| formula | space group | case | measured | functional | remark | result |
|---|---|---|---|---|---|---|
| intermetallic Mg2GdAg | No. 139 | - | - | DFT-HSE06 | - | V/N 22.4 Å^3/atom |
| intermetallic BaCa2Al | No. 63 | on the lattice of BaCa2Sn | - | DFT-PBEsol | - | B0 20 GPa |
| barium magnesium nickel phosphide (BaMgNi5P2) | No. 123 | +0.5% uniaxial strain along [110] | - | DFT-r2SCAN | - | lattice parameter a 3.961 Å; c 8.885 Å; density ρ 6.160 g/cm3; nearest-neighbor distance averaged over all atoms 2.379 Å; shortest Ba nearest-neighbour distance 3.413 Å; longest Ba bond length in the first coordination shell 3.460 Å |
| huanzalaite (magnesium tungstate) | - | - | a = 4.689, b = 5.675, c = 4.928 Å (wolframite, powder x-ray diffraction, on the paper's own axes), density 6.89 g/cm³ | DFT-PBEsol | - | lattice parameter a 4.689 Å; length of lattice vector b 5.682 Å; c 4.933 Å; density ρ 6.877 g/cm3; nearest-neighbor distance averaged over all atoms 1.882 Å; β (conventional cell) 90.59 deg |
| As3Ga4In3Sb4 | No. 160 | +1.2% biaxial strain in the (0001) plane | - | MACE-MPA-0 (machine-learned potential) | - | V/N 30.4 Å^3/atom |
| intermetallic Mo2RhCo | No. 123 | - | - | RPA@r2SCAN | - | ΔHf -0.02 eV per atom |
| PdNb2Se6 | C2/m | -0.75% biaxial strain in the (100) plane | - | r2SCAN+D3(BJ) | - | longest Nb bond length in the first coordination shell 2.641 Å; out-of-plane strain normal to (100) 0.691 % |
| silver indium bromide (Ag2InBr5) | No. 63 | - | - | DFT-PBEsol | - | ΔHf -0.64 eV per atom |
| Sc2PAs | P63/mmc | - | - | optB88-vdW | - | V/N 19.9 Å^3/atom |
| C4H9NO2Te | No. 2 | - | - | GW (G0W0@PBEsol) | - | calculated bandgap 4.75 eV |
| intermetallic NiAg3Cu4 | No. 10 | - | - | EAM (force field) | without LO-TO splitting | highest optical phonon frequency at Γ 230 cm⁻¹ |
| SrPbH2O2ClBr | P3m1 | -0.8% uniaxial strain along [11-20] | - | DFT-r2SCAN | - | V/N 19.4 Å^3/atom |
| zirconium aluminum chromium oxide (Zr6AlCrO2) | No. 38 | at 2 GPa | - | DFT-HSE06 | - | calculated bandgap 0.00 eV |
| CaNi2As2 | P4/nmm | -3% biaxial strain in the (001) plane | - | DFT-PBEsol | doubtful: the k-mesh, or the interpolation on it, may be too coarse | density of electronic states g(E) within roughly 0.2 eV on either side of the Fermi level 0.563 states/eV per atom |
| PbNbNO2 | P4/mmm | - | - | MACE-MPA-0 (machine-learned potential) | - | V/N 13.9 Å^3/atom |
| intermetallic Fe2Co3PtNi2 | No. 65 | - | - | EAM (force field) | - | B0 173 GPa |
| potassium lanthanum chloride (KLaCl4) | No. 123 | - | - | DFT-HSE06 | - | calculated bandgap 5.28 eV |
| ordered Mg1.5Hg0.5Au | No. 123 | - | - | PET-OMat-S (machine-learned potential) | - | V/N 19.1 Å^3/atom |
| ordered Hf0.5Ti0.5S0.5Se1.5 | No. 6 | - | - | r2SCAN+D3(BJ) | - | V/N 22.8 Å^3/atom |
| CoMnF6 | R-3 | - | - | DFT-r2SCAN | - | effective mass of electrons 4.72 m_0 |
| vacancy-ordered double perovskite rubidium hexachloroplatinate | - | -0.5% biaxial strain in the (001) plane | - | DFT-PBEsol | - | strain-induced change in total energy 0.099 meV per atom; mean in-plane stress (negative in compression) -0.119 GPa |
| Ge6SnSe8 | R-3 | +2.4% shear strain between [1-100] and [0001] | - | rev-vdW-DF2 | - | strain-induced change in total energy 0.249 meV per atom; shear stress component 0.137 GPa |
| Co3Zn2Ge | P-3m1 | - | - | optPBE-vdW | - | ΔHf -0.10 eV per atom |
| intermetallic Ti6PtIn | No. 200 | at 6 GPa | - | SCAN+rVV10 | - | calculated bandgap 0.00 eV |